DFT results

| Formula | Symmetry | Case | Method | Remark | Computed electronic band gap [eV] | observed |
|---|---|---|---|---|---|---|
| Mn2ZnC | - | (11-20) film, thickness t ≈ 8 Å (ordered-cell indices), Cr substitution at the outermost Mn sites | DFT-HSE06 | - | 0.0 | - |
| SnBr2 (tin(II) bromide) | P63/m | (10-10) facet, d_slab = 14.3 Å | HSE12s | - | 3.3 | bulk SnBr2 (Pnma): band gap = 3.4 eV |
| (110)-oriented VWMoRu surface | F-43m | d_slab = 10.8 Å | DFT-r2SCAN | - | 0.0 | - |
| (10-10)-oriented Zn6Se5Te surface | P31m | d_slab = 12.1 Å | DFT-PBEsol | - | 1.8 | - |
| Ge2Sn2SeSTe2 | Pm | - | DFT (LDA) | - | 0.2 | - |
| (100)-oriented SrAc2S2H4 surface | I4/mmm | d_slab = 8.3 Å | DFT-HSE06 | - | 2.4 | - |
| (010)-oriented InAl3As3Sb surface | Cm | d_slab = 4.2 Å | DFT-PBEsol | - | 1.6 | - |
| KNaZnO2 | C2/c | - | r²SCAN+D4 | - | 2.4 | - |
| Pd6Cu5Ge | - | (010) film, about 13 Å thick (on the ordered crystal's own axes), with Pt for the outermost Cu | DFT-HSE06 | - | 0.0 | - |
| (010)-oriented CoPt2Ni3 surface | Cm | d_slab = 5.3 Å | DFT-HSE06 | - | 0.0 | - |
| SrThBr6 | Pmma | sheet, 1-layer slab | r²SCAN+rVV10 | - | 2.9 | - |
| Li2ZrO3 (lithium zirconate) | Cmmm | (010) facet, d_slab = 19.0 Å | DFT-PBEsol | - | 3.6 | bulk Li2ZrO3 (C2/c): smallest direct gap = 5.5 eV (powder, UV-vis diffuse reflectance) |
| (110)-oriented MgY2Au surface | P4/mmm | d_slab = 5.2 Å | AM05 | - | 0.0 | - |
| (100)-oriented Cs2CaCl2I2 surface | I4/mmm | d_slab = 5.4 Å | PBEsol+D3(BJ) | - | 4.6 | - |
| (100)-oriented Th2Pd2In surface | P4/mbm | d_slab = 7.8 Å | HSE03 | - | 0.0 | - |
| (11-20)-oriented MgPbSnSe3 surface | P3m1 | d_slab = 8.3 Å | DFT-HSE06 | - | 1.9 | - |
| CsRbSb2S4 | C2 | (100) surface, 11.8 Å film | HSEsol | - | 2.5 | - |
| InCl3 (indium(III) chloride) | C2/m | - | DD-r²SCANH | - | 6.7 | - |
| MnPd4 | I4/m | (001) surface, 5.9 Å film | PBEsol+DMFT | not the ground state | 0.0 | - |
| CaY2Ru | - | (110) film, about 10 Å thick (on the ordered crystal's own axes) | DFT (LDA) | - | 0.0 | - |
| InSiS3 | C2/m | sheet, 1 layer | HSE06+D3 | doubtful: this method may have relaxed the cell to another structure than the given one | 2.2 | - |
| Ba3Y4O9 | R3 | - | DFT-HSE06 | - | 4.9 | band gap = 5.59 eV (powder, diffuse reflectance) |
| paratellurite (tellurium dioxide) | - | - | mBEEF | - | 3.3 | optical gap = 3.69 eV (from a Tauc plot for an indirect gap, at room temperature, by diffuse reflectance, on a powder) |
| Pd4Cu3Ga2 | - | (10-10) film, ~7 Å thick, indexed on the ordered crystal's axes | mTASK | - | 0.0 | - |